First-principles data

copper selenide Cu2Se3 in R-3m; rVV10; electronic density of states near the Fermi level (within about 0.2 eV) 0.613 states/eV per atom
C7H7ClO4 in P-1, at 0.5 GPa; HSE06+D3(BJ); conduction-band effective mass 5.48 m0
intermetallic Sc4Ru3Pd in P4/mmm; DFT (r2SCAN); unit-cell parameter a 4.550 Å; c 6.438 Å; volumetric mass density 7.343 g/cm³; average distance from each atom to its closest neighbor 2.773 Å
AlAsInP in P3m1; DFT (r2SCAN); V/N 24.3 Å^3/atom
intermetallic Ba4Pt in Pm-3m; hybrid DFT (HSE06); electronic density of states near the Fermi level (within about 0.2 eV) 0.754 states/eV per atom; Hill shear modulus 10.15 GPa; VRH Young's modulus 25.36 GPa; c11 30.09 GPa; c12 10.26 GPa; c44 10.31 GPa
Au4In4TeSe7 in Pm; hybrid DFT (HSE06); computed energy band gap 2.17 eV
intermetallic Mg2Rh2Ga3 in C2/m; DFT (r2SCAN); V/N 16.6 Å^3/atom
intermetallic Ti2MoPt in P4/mmm; hybrid DFT (HSE06); V/N 15.5 Å^3/atom
As3Ga5In3Sb5 in Pmm2; DFT (r2SCAN); V/N 28.8 Å^3/atom
F6NNbO2 in C2/m; r²SCAN+D3(BJ) (remark: doubtful); computed energy band gap 4.21 eV
GeMoSi in P3212, +1.5% biaxial strain in the (11-20) plane; DFT (LDA); computed energy band gap 0.00 eV
cubic BaO3Pb; DFT-PBEsol; electronic density of states near the Fermi level (within about 0.2 eV) 0.360 states/eV per atom
intermetallic Co3Zn4 in R-3m, on the lattice of Ir3Zn4; PBEsol+SOC (remark: doubtful: a control may not isolate what it is meant to, or may not be quite as described); electronic density of states near the Fermi level (within about 0.2 eV) 1.489 states/eV per atom; highest spin moment of any atom 1.331 Bohr magnetons
zirconium tungsten niobium carbide ZrWNbC3 in P3m1; WC (remark: doubtful: it includes the strain energy of another functional's geometry); ΔEf -0.52 eV atom⁻¹
NiWO4 in P2/c, +4.5% uniaxial strain along [010], other dimensions held; DFT (r2SCAN); highest spin moment of any atom 1.686 Bohr magnetons; E_strained − E_unstrained 15.90 meV atom⁻¹; uniaxial normal stress (compression negative) 10.53 GPa [measured: NiWO4 (P2/c): ordered moment 2.25 μB (for Ni, by neutron diffraction, on a single crystal)]
intermetallic YRuIr in Imma; DFT (r2SCAN); computed energy band gap 0.00 eV